| crystal | space group | system | method | remark | result | lab value |
|---|---|---|---|---|---|---|
| MgCdZnO3 | P3m1 | - | DFT (PBEsol) | - | lattice constant a 3.348 Å; lattice constant c 16.39 Å; density 5.221 g/cm³; mean distance to the nearest neighbour 2.016 Å | - |
| tetragonal HfO$_6$Sr$_2$Ti | P4/mmm | under an applied pressure of 6 GPa | DFT (PBE) | - | volume 12.8 Å³ per atom | - |
| antifluorite Li2Te | Fm-3m | - | DFT (PBE) | - | calculated band gap 2.46 eV | - |
| monoclinic CoGe$_4$NiPt$_2$ | Pm | under uniaxial strain of +1.6% in the [100] direction, other dimensions fixed | DFT (PBEsol) | - | density of states within about 0.2 eV of the Fermi level 0.361 states/eV per atom; energy relative to the unstrained cell 2.792 meV/atom; uniaxial stress, positive in tension 3.883 GPa | - |
| zinc-blende InP | - | ε$_{biax}$ = +1% in the (001) plane | DFT (PBEsol) | - | calculated band gap 0.26 eV | unstrained InP (F-43m): band gap 1.35 eV (300 K) |
| trigonal CrMoN$_2$ | P-3m1 | under an applied pressure of 8 GPa | r2SCAN meta-GGA | doubtful | density of states within about 0.2 eV of the Fermi level 0.619 states/eV per atom; mean Fermi velocity 4.709 10⁵ m/s | - |
| GaAl3O6 | R-3 | - | HSE06@PBE | - | calculated band gap 6.52 eV | GaAl3O6 (alloy, R-3c): band gap 7.88 eV (film, XPS energy-loss onset) |
| orthorhombic Al$_6$NbTi | Cmmm | - | DFT (PBEsol) | - | volume 15.7 Å³ per atom | - |
| Ge3C | P3m1 | - | DFT-LDA | - | density of states within about 0.2 eV of the Fermi level 0.200 states/eV per atom; mean Fermi velocity 4.494 10⁵ m/s | - |
| hexagonal MoP | P6$_3$/mmc | ε$_{biax}$ = +1% in the (0001) plane | rev-vdW-DF2 | - | density of states at the Fermi level 0.446 states/eV per atom; mean Fermi velocity 5.761 10⁵ m/s; energy relative to the unstrained cell 3.156 meV/atom; mean in-plane stress, positive in tension 3.455 GPa | - |
| SrInBi | P63/mmc | - | DFT (PBEsol) | - | volume 32.3 Å³ per atom | - |
| tetragonal HfO$_6$Pb$_2$Ti | I4mm | under an applied pressure of 7.5 GPa | DFT (PBEsol) | without LO-TO splitting | top optical phonon 859 cm⁻¹ | - |
| vacancy-ordered double perovskite Cl$_6$Rb$_2$Ti | Fm-3m | - | DFT (PBE) | - | calculated smallest direct gap 2.185 eV | - |
| Ta2WNbSe8 | P3m1 | - | DFT (PBE) | doubtful | density of states within about 0.4 eV of the Fermi level 0.527 states/eV per atom | - |
| tetragonal LaNaO$_6$Sn$_2$ | I-42m | (110) in-plane biaxial strain of +2%, no out-of-plane cell relaxation | DFT (PBEsol) | - | mean in-plane stress, positive in tension 6.676 GPa | - |
| rhombohedral Al$_5$As$_3$P$_2$ | R3m | ε$_{biax}$ = -1% in the (0001) plane | DFT (PBE) | - | lattice constant a 3.948 Å; lattice constant c 49.10 Å; density 3.170 g/cm³; mean distance to the nearest neighbour 2.412 Å; shortest distance from As to its first shell of neighbours 2.442 Å; longest distance from As to its first shell of neighbours 2.477 Å | - |
| Mo3ReS7Te | P3m1 | - | rVV10 | - | density of states within about 0.4 eV of the Fermi level 0.197 states/eV per atom | - |
| GeAs2STe3 | - | sheet | RPBE | doubtful | electron affinity 4.49 eV | - |
| KI | Fm-3m | -1.5% uniaxial strain along [110] | GW (G₀W₀@LDA) | - | calculated band gap 6.02 eV | unstrained KI (Fm-3m): band gap 6.3 eV (direct) |
| hexagonal Cs$_2$F$_9$RbV$_2$ | P6$_3$/mmc | - | PBE+U | - | net moment 0.29 μB per atom | - |
| NaCdP | P63mc | - | BLYP | - | energy of formation -0.41 eV per atom | - |
| InY4AlN6 | P3m1 | - | DFT (PBEsol) | - | volume 16.1 Å³ per atom | - |
| trigonal Al$_2$AsSb | P3m1 | (0001) in-plane biaxial strain of -3%, no out-of-plane cell relaxation | DFT (PBEsol) | - | calculated smallest direct gap 0.584 eV | - |
| monoclinic Al$_4$S$_3$Se$_3$ | P2/m | under uniaxial strain of +1.5% in the [100] direction, other dimensions fixed | PBE+D3(BJ) | - | energy relative to the unstrained cell 1.901 meV/atom; uniaxial stress, positive in tension 2.106 GPa | - |
| defect chalcopyrite Ga$_2$HgSe$_4$ | - | - | GLLB-SC | - | calculated smallest direct gap 1.843 eV | smallest direct gap 1.95 eV (thiogallate, 300 K, optical) |
| trigonal GeSi | P-3m1 | under uniaxial strain of -4.5% in the [0001] direction, other dimensions fixed | B3LYP | - | calculated smallest direct gap 1.247 eV | - |
| tetragonal Ge$_2$PbSi | P-4m2 | at the lattice parameters of SnSiGe$_2$ | DFT (PBE) | - | bulk modulus 63 GPa | - |
| Ga3Al2P2Sb3 | Imm2 | - | DFT (PBE) | - | calculated band gap 0.39 eV | - |
| cubic GeS | F-43m | - | DFT-LDA | doubtful: it includes the strain energy of another functional's geometry | energy relative to the rocksalt structure 393.8 meV/atom | - |
| rhombohedral HgSeTeZn | R3m | - | PET-MAD-S 1.6+D3(BJ) (machine-learned potential) | - | lowest optical phonon at the zone centre (negative if imaginary) 28.36 cm⁻¹ | - |
| fluorite-type AuIn$_2$ | - | - | r2SCAN meta-GGA | - | energy of formation -0.31 eV per atom | formation enthalpy -18 kcal/mol, or -0.26 eV/atom (298.15 K) |
| tetragonal CuMnSb | I-4m2 | (100) in-plane biaxial strain of +2%, no out-of-plane cell relaxation | DFT (PBE) | doubtful: the average over energy may be far from the value at the Fermi level itself, and can even change the other way | density of states within about 0.4 eV of the Fermi level 0.360 states/eV per atom | - |